DFT results

GaAuSr₂ (Amm2, no. 38) was studied in hybrid DFT (HSE06), where its computed E_g equals 0.00 eV. Within HSE06+D3(BJ), PtSn₂NbSe₈ (P2/m, no. 10) (lattice parameters set to NbSn₂PtS₈ values) is found to have a computed E_g of 0.00 eV. Within RS-DDH, IrNTe (P2₁/c, no. 14) is found to have a computed E_g of 1.10 eV. Within hybrid DFT (HSE06), Ni₂CoFe₄ (Fmm2, no. 42) is found to have a computed E_g of 0.00 eV. Within hybrid DFT (HSE06), La2VNiO6 (R-3) (+1% biaxial strain in the (0001) plane) (remark: not the ground state) is found to have a computed E_g of 2.78 eV. In₂Pt (I4/mcm, no. 140) was studied in r²SCAN+rVV10, where its computed E_g equals 0.00 eV. Within DD-r²SCANH, N (Immm) (at 1.5 GPa) is found to have a computed E_g of 13.73 eV. In the lab, N2 (Pa-3) shows an optical gap of 8.5 eV (film, 6 K, VUV absorption). Co2B (I4/mcm) (-1% uniaxial strain along [110]) was studied in DFT (PBEsol), where its computed E_g equals 0.00 eV. Experimentally, unstrained Co2B (I4/mcm) has a band gap of 0 eV (a metal, no gap). Within hybrid DFT (HSE06), TiCaAs₂O₈ (C2/m, no. 12) is found to have a computed E_g of 3.86 eV. Within HSE03+SOC, W₃S₂ (I4/mmm, no. 139) is found to have a computed E_g of 0.00 eV. Al₄ZnSb₄S (R3m, no. 160) was studied in MVS, where its computed E_g equals 1.20 eV. Within DFT (PBEsol), ordered W₀.₅Mo₀.₅S₀.₂₅Se₁.₇₅ (P3m1, no. 156) (+1.5% equibiaxial strain in (0001)) is found to have a computed E_g of 0.27 eV. MoPO₄ (Cmcm, no. 63) (P = 15 GPa) was studied in DFT (r2SCAN) (remark: not the ground state), where its computed E_g equals 1.12 eV. Be2Cd3SSe4 (I-4m2) (on the lattice of Be2Zn3SSe4) was studied in hybrid DFT (HSE06), where its computed E_g equals 2.35 eV. ReAu3Cu (C2/c) (-2% biaxial strain in the (100) plane) was studied in N12, where its computed E_g equals 0.00 eV. Al₆Cu₂MoNb₃ (P3m1, no. 156) (strained +1.5% in shear between [112̄0] and [0001]) was studied in DFT (PBEsol), where its computed E_g equals 0.00 eV.